Calculated properties

Task: estimate the DFT-PBEsol result for CoGaAl (No. 131).
Answer: formation energy -0.37 eV/atom

Q: What does DFT-PBEsol give for Heusler FeCo2Ge (Fm-3m)?
A: The average electron speed at the Fermi level is 2.033 10⁵ m/s, the near-E<sub>F</sub> spin polarization is -69.35 % and the max. atomic spin moment m<sub>s</sub> is 2.752 Bohr magnetons.

Q: What does DFT-r2SCAN give for Cu<sub>3</sub>Ag<sub>3</sub>Sn<sub>2</sub>In<sub>2</sub> (No. 6)?
A: The cell volume per atom is 18.8 Å^3/atom.

Task: estimate the DFT-PBEsol result for NpRh<sub>2</sub>Ge<sub>2</sub> (No. 139) (biaxially strained by +1% in the (110) plane).
Answer: cell length a 4.057 Å, lattice parameter c 10.53 Å, crystal density 11.27 g/cc, average distance from each atom to its closest neighbor 2.578 Å, shortest center-to-vertex distance in the Np coordination polyhedron 3.118 Å and longest Np bond length in the first coordination shell 3.323 Å

Task: estimate the PET-OMAD-S (machine-learned potential) result for Hg<sub>4</sub>SnSe<sub>2</sub>Te<sub>3</sub> (No. 160).
Answer: lowest zone-center optical phonon frequency (negative if imaginary) -42.71 cm^-1

Task: estimate the DFT (LDA) result for Bi3SbSeTe5 (R3m) (+3% biaxial strain in the (0001) plane, other dimensions held).
Answer: theoretical bandgap energy 0.33 eV

Task: estimate the DFT-PBEsol result for CoNiV<sub>2</sub>Sb<sub>4</sub> (No. 164) (biaxially strained by +1.5% in the (0001) plane).
Answer: density of electronic states g(E) within roughly 0.2 eV on either side of the Fermi level 0.810 states/eV per atom, strain energy 3.685 meV/atom and mean in-plane stress σ<sub>∥</sub> (positive = tensile) 2.156 GPa

Q: What does evGW@r²SCAN give for Zr<sub>4</sub>Pt<sub>4</sub>SnGeSi<sub>2</sub> (No. 6)?
A: The theoretical bandgap energy is 1.57 eV.

Q: What does DFT (LDA) give for Mn<sub>2</sub>GeBr<sub>6</sub> (No. 163)?
A: The theoretical bandgap energy is 1.58 eV.

Task: estimate the AM05 result for CoAgRu<sub>6</sub> (No. 10).
Answer: net magnetization 0.17 μB per atom

Q: What does DFT-PBEsol give for Ba<sub>2</sub>HfOS<sub>3</sub> (No. 71)?
A: The formation energy is -2.37 eV/atom.

Task: estimate the SCAN+rVV10 result for anatase-type ZrO<sub>2</sub>.
Answer: theoretical bandgap energy 4.49 eV
In experiments on ZrO2 (phase not stated), the band gap is 5.8 eV (gate oxide).

Task: estimate the rev-vdW-DF2 result for POI<sub>3</sub> (No. 31) (under uniaxial strain of +0.5% in the [001] direction).
Answer: cell volume per atom 36.8 Å^3/atom

Task: estimate the DFT-r2SCAN result for BaCuPb<sub>2</sub> (No. 63).
Answer: cell volume per atom 29.6 Å^3/atom

Q: What does MGGAC give for Ta5AgIn4 (P4/mmm) (at 16 GPa) (remark: doubtful)?
A: The 589 nm reflectivity is 58.70 %, the real refractive index (589 nm) is 2.333, the Im(ñ) at 589 nm is 3.389 and the Im(ñ) at 193 nm is 2.309.

Task: estimate the DFT-r2SCAN result for Mg<sub>3</sub>MnO<sub>4</sub> (No. 47).
Answer: B<sub>0</sub> 166 GPa

Q: What does GW (G₀W₀@r²SCAN) give for C<sub>12</sub>H<sub>24</sub>N<sub>2</sub>S<sub>2</sub> (No. 2) (at a pressure of 4.5 GPa)?
A: The theoretical E<sub>g</sub>^dir is 4.095 eV.

Task: estimate the DFT-HSE06 result for FeGa<sub>2</sub>Al<sub>6</sub> (No. 189).
Answer: formation energy -0.01 eV/atom

Q: What does DFT-PBEsol give for Mg7Zn (P-6m2) (-1% uniaxial strain along [1-100])?
A: The strain energy is 0.525 meV/atom and the applied uniaxial stress (σ > 0 for tension) is -0.711 GPa.

Task: estimate the MACE-MPA-0 (machine-learned potential) result for B<sub>5</sub>PAs<sub>3</sub>Sb (No. 160).
Answer: formation energy 0.06 eV/atom

Task: estimate the PET-OMat-S (machine-learned potential) result for Cu<sub>3</sub>PtZn (No. 15).
Answer: lowest zone-center optical phonon frequency (negative if imaginary) 53.09 cm^-1

Task: estimate the SevenNet-l3i5+D3(BJ) (machine-learned potential) result for C<sub>22</sub>H<sub>18</sub>O<sub>2</sub> (No. 2) (at a pressure of 3 GPa).
Answer: cell volume per atom 7.7 Å^3/atom
When C22H18O2 (P-1) at ambient pressure is measured, the volume is 9.35 Å³/atom (100 K, diffraction).

Task: estimate the DFT-r2SCAN result for U<sub>2</sub>Fe<sub>3</sub>Si (No. 194) (remark: doubtful: a missing or small moment may come from starting with too little spin, or none).
Answer: density of electronic states g(E) within roughly 0.4 eV on either side of the Fermi level 1.335 states/eV per atom

Task: estimate the DFT-HSE06 result for MnNiAl<sub>2</sub> (No. 123) (remark: doubtful: the reference from which the result counts may be unsound).
Answer: formation energy -0.43 eV/atom